formula & space group & system & functional & remark & result & experiment \\
\hline
InAlNSb (11-20) surface & P3m1 & film 3.9 angstroms in thickness & PBE & doubtful: it includes the strain energy of another functional's geometry & surface energy 0.21 J m-2 & - \\
PtAgCu3 & R3m & neutral Pt vacancy defect (Vac_Pt), 35-atom simulation cell & PBE & - & mean density of states in a window of roughly ±0.4 eV centred on E_F 0.374 states/eV per atom & - \\
Ge2Si4C & Cm & Ga atom occupying a Ge lattice site (Ga_Ge) (next to 2 Ge and 2 Si), x_Ga = 12.5% & PBE+D3 & - & mean density of states in a window of roughly ±0.4 eV centred on E_F 0.086 states/eV per atom & - \\
niobium disilicide & P3_112 & Ge atom occupying a Si lattice site (Ge_Si), sublattice concentration 1/18 & LDA & - & mean density of states in a window of roughly ±0.4 eV centred on E_F 0.328 states/eV per atom & - \\
Mg4ZnO5 & C2/m & - & PBE & - & m_h* (harmonic average over directions) 1.160 m_e & - \\
IrPtO4 (100) surface & P-42_1m & film 9.1 angstroms in thickness & PBEsol & - & electron work function 6.81 eV & - \\
Ac4O4BrCl3 & I4mm & - & r²SCAN & - & static dielectric constant ε_0 13.4 & - \\
Si5Ge2C & P-42m & - & PBEsol & - & B_0 104 GPa & - \\
W3GeSi5 (100) surface & Fmm2 & film 4.6 angstroms in thickness & PBE & doubtful: it includes the strain energy of another functional's geometry & surface energy 2.09 J m-2 & - \\
Mg5Pb & P-62m & Zn atom occupying a Mg lattice site (Zn_Mg) (next to 10 Mg and 2 Pb), sublattice concentration 1/30 & optB88-vdW & - & mean density of states in a window of roughly ±0.4 eV centred on E_F 0.406 states/eV per atom & - \\
SnGeSi14 & P-42m & Al substituting for Si (site 1 of 5), 1 in 28 & PBE & - & cell length a 5.563 angstrom; c-axis length 11.20 angstrom; mean dopant–neighbour distance over the 4 closest atoms 2.464 angstrom; relative change in volume per atom 0.779 % & - \\
WTiS2Se2 & Cm & sheet, 2 monolayers & LDA & - & electron work function 5.98 eV & - \\
hcp elemental iron & P6_3/mmc & - & PBEsol & - & cell length a 2.427 angstrom; c-axis length 3.840 angstrom; mass density 9.468 g/cm³; average nearest-neighbor distance ⟨d_NN⟩ 2.377 angstrom; shortest interatomic contact 2.377 angstrom & Fe (cubic): density = 7.87 g/cm³ \\
Ge2SSe & P2_1/m & sheet, 1 ML & PBE & - & ionisation energy 4.60 eV & Ge2SSe (alloy, Pnma): ionisation energy = 5.6 eV (XPS) \\
Na3LiI4 (10-10) surface & R-3m & film 5.2 angstroms in thickness & PBE & - & conduction band minimum below the vacuum level 2.62 eV & - \\
metallic silver (110) surface & - & film 4.2 angstroms in thickness & revPBE & doubtful: it includes the strain energy of another functional's geometry & surface energy 0.70 J m-2 & Ag (Fm-3m): mean surface energy = 1.14 J/m² (crystal-vapour) \\
ZrBr4 & P2/c & - & PBE+D3(BJ) & - & mass density 4.237 g/cm³; average nearest-neighbor distance ⟨d_NN⟩ 2.551 angstrom; cell length a 6.673 angstrom; lattice parameter b 7.795 angstrom; c-axis length 6.528 angstrom; β angle of the conventional unit cell 108.5 deg & ZrBr4 (Pa-3): density = 3.98 g/cm³ \\
zinc(II) iodide & - & Br atom occupying an I lattice site (Br_I) in a sheet, sublattice concentration 1/24 & PET-OMat-S (machine-learned potential) & - & substitutional energy -0.45 eV & - \\
W3MoS4Se4 & P3m1 & neutral Se vacancy defect (Vac_Se) (site 2 of 4), 36-atom simulation cell & GFN1-xTB (tight binding) & - & theoretical occupied-unoccupied gap 0.662 eV & - \\
zirconium orthogermanate & F222 & N atom occupying an O lattice site (N_O) (3-fold site), 1 in every 20, with +1.5% equibiaxial strain parallel to (110) in the ordered crystal's frame & LDA & - & substitutional energy 5.45 eV & - \\
In4AlGaP2As4 & P1 & - & r²SCAN & - & E_form -0.44 eV/atom & - \\
Y3NbO7 & Cmcm & - & PBEsol & - & E_form -3.46 eV/atom & - \\
HfGeTe4 & Cmc2_1 & - & rev-vdW-DF2 & - & volume per atom 30.1 Å³ per atom & volume = 29.03 Å³/atom (290 K, diffraction) \\
Ti2VPt & Fm-3m & - & PBEsol & - & mean density of states in a window of roughly ±0.4 eV centred on E_F 0.933 states/eV per atom; spin polarisation in the vicinity of the Fermi level -33.78 %; largest local spin magnetic moment μ_spin 0.790 Bohr magnetons & - \\
HfSSe & P3m1 & Y substituting for Hf, 1 in 9 & PBE+D3(BJ) & - & cell length a 3.687 angstrom; c-axis length 5.868 angstrom; mean dopant–neighbour distance over the 6 closest atoms 2.740 angstrom; relative change in volume per atom 0.727 % & - \\
NaSbSe2 & R-3m & P atom occupying a Se lattice site (P_Se), sublattice concentration 1/32 & r²SCAN & - & mean dopant–neighbour distance over the 6 closest atoms 2.852 angstrom & - \\
Ga5InN6 & P3m1 & neutral N vacancy defect (Vac_N) (site 2 of 6), 48-atom simulation cell & r²SCAN+D4 & doubtful & total spin magnetic moment of the cell 0.375 Bohr magnetons; largest local spin magnetic moment μ_spin 0.020 Bohr magnetons & - \\
MgZnSe2 & R3m & Al atom occupying a Zn lattice site (Al_Zn), sublattice concentration 1/7 & PBE & - & cell length a 4.184 angstrom; c-axis length 20.32 angstrom; mean dopant–neighbour distance over the 4 closest atoms 2.473 angstrom; relative change in volume per atom 1.749 % & - \\
Te2Se (100) surface & C2 & film 10.8 angstroms in thickness & r²SCAN & doubtful: it includes the strain energy of another functional's geometry & surface energy 0.08 J m-2 & - \\
Hf2ZrSe6 & C2/m & - & HSE06@PBE & - & theoretical lowest direct band-gap energy E_dir 1.262 eV & - \\
hcp elemental cadmium (0001) surface & - & film 7.9 angstroms in thickness & PBEsol & doubtful: the k-mesh, or the interpolation on it, may be too coarse & electron work function 4.12 eV & Cd (hexagonal close-packed, P63/mmc): work function = 4.07 eV (photoelectric) \\
L10 MnGa (110) surface & P4/mmm & film 11.3 angstroms in thickness & PBE & doubtful: it includes the strain energy of another functional's geometry & surface energy 1.29 J m-2 & - \\